DFT results

According to LDA, InLuO2F2 (space group Pc) (remark: doubtful: it includes the strain energy of another functional's geometry) has an E_f of -3.20 eV/atom.

Experimentally, LaInO3 (Pnma) has a volume of 13.97 Å³/atom (295 K, diffraction). According to SevenNet-0 (machine-learned potential), lanthanum indium oxide (space group P63/mmc) has a mean atomic volume of 16.1 Å3/atom.

According to MACE-MPA-0+D3(BJ) (machine-learned potential), laitakarite (Bi4Se3) has a softest optical mode frequency at q = 0 (negative if unstable) of 34.73 cm^-1.

At the r²SCAN+D4 level, GaCu2BTe4 (space group I-4) (uniaxial [100] strain of -1%) shows a calculated direct gap Eg,dir of 1.304 eV.